Computed values

We ran r²SCANh on Cu16Zn7SnSi8S32 (space group Cm) and found that its calculated fundamental gap including spin–orbit effects is 2.41 eV, its crystallographic density D_x is 4.04 g/cm³ and its decomposition energy (negative if stable) is 18 meV/atom.
We ran HSEsol on Bi8Al16TeSe31 (space group P1) and found that its calculated fundamental gap including spin–orbit effects is 1.99 eV, its crystallographic density D_x is 5.16 g/cm³ and its decomposition energy (negative if stable) is 5 meV/atom.
We ran r²SCANh on triclinic Rb16Li8Al8H47Cl (space group P1, #1) and found that its calculated fundamental gap including spin–orbit effects is 3.70 eV, its crystallographic density D_x is 2.41 g/cm³ and its decomposition energy (negative if stable) is 10 meV/atom.
When ZnSnP14 (space group Pnma) is calculated with hybrid DFT (HSE06), the calculated fundamental gap including spin–orbit effects is 1.90 eV and the crystallographic density D_x is 3.01 g/cm³. In experiments on it, the band gap is 1.6 eV.
We ran HSE06+D3 on Ga3(NO2)4(NO3)16As (space group I-4) and found that its calculated fundamental gap including spin–orbit effects is 3.35 eV, its crystallographic density D_x is 2.29 g/cm³ and its decomposition energy (negative if stable) is 23 meV/atom.
We ran hybrid DFT (HSE06) on monoclinic BiIn24As7O56 (space group C2, #5) and found that its calculated fundamental gap including spin–orbit effects is 2.32 eV.
We ran r²SCANh on Mg18Zn18OSe17S18 (space group P3m1) and found that its calculated fundamental gap including spin–orbit effects is 2.60 eV, its crystallographic density D_x is 3.67 g/cm³ and its decomposition energy (negative if stable) is 53 meV/atom.
When triclinic AgCu15Zn8Si8S32 (space group P1, #1) is calculated with r²SCANh, the calculated fundamental gap including spin–orbit effects is 2.52 eV, the crystallographic density D_x is 4.06 g/cm³ and the decomposition energy (negative if stable) is 6 meV/atom.